Calculated properties

VWS2Se2 in P3m1 | PBE+D3(BJ) | ρ 6.957 g/cm^3 | average nearest-neighbour interatomic distance 2.430 Å | a 3.216 Å | lattice constant c 24.34 Å | mean distance d_avg of the 6 nearest atoms from the W site 2.498 Å
KLaTe2 in R-3m, -1% uniaxial strain along [1-100] | DFT-PBEsol | lattice constant c 24.26 Å | ρ 4.810 g/cm^3 | average nearest-neighbour interatomic distance 3.273 Å | distance from potassium to the closest atom in its first coordination shell 3.501 Å | longest K bond length in the first coordination shell 3.507 Å | mean ε_trans 0.305 %; vs experiment: unstrained KLaTe2 (R-3m): a = 4.666, c = 24.411 Å (diffraction)
Pb3SnTe4 in R3m | optB88-vdW | E_form -0.43 eV atom⁻¹
ordered In0.5Ga0.5N in R-3m | GFN1-xTB (tight binding) | lowest Γ-point phonon frequency excluding acoustic modes (imaginary reported as negative) 104.1 1/cm
MoTi in P4/mmm | DFT-PBEsol | calculated energy band gap 0.00 eV
Ni2Cu3Al2 in R3m | DFT-PBEsol | E_form -0.12 eV atom⁻¹
Al2GaAs3 in P3m1, ε_biax = +2.4% in the (0001) plane, all other strains zero | GFN1-xTB (tight binding) | energy relative to the unstrained structure 11.16 meV/atom | average in-plane normal stress (+ tensile, − compressive) 3.078 GPa
AlGa2ScO6 in P4/mmm, at a pressure of 3 GPa | DFT-PBEsol | average DOS within approximately ±0.2 eV of the Fermi level 0.599 states/eV per atom
SnSi5C4Ge2 in P3m1, biaxially strained by +0.5% in the (10-10) plane | DFT-PBE | average DOS within approximately ±0.4 eV of the Fermi level 0.163 states/eV per atom | energy relative to the unstrained structure 0.636 meV/atom | average in-plane normal stress (+ tensile, − compressive) 1.401 GPa
V2O5 in I4/mmm, at a pressure of 10 GPa | PET-OMat-S (machine-learned potential) | V/N 14.8 Å³ per atom; vs experiment: V2O5 (Pmmn) at ambient pressure: volume 12.80 Å³/atom (292 K, diffraction)
HgCaOS in P6_3mc | mBJ | calculated smallest direct gap 2.062 eV
AlRuLa2O6 in P4/mmm | SevenNet-0 (machine-learned potential) (remark: without LO-TO splitting) | highest Γ-point phonon frequency 708 1/cm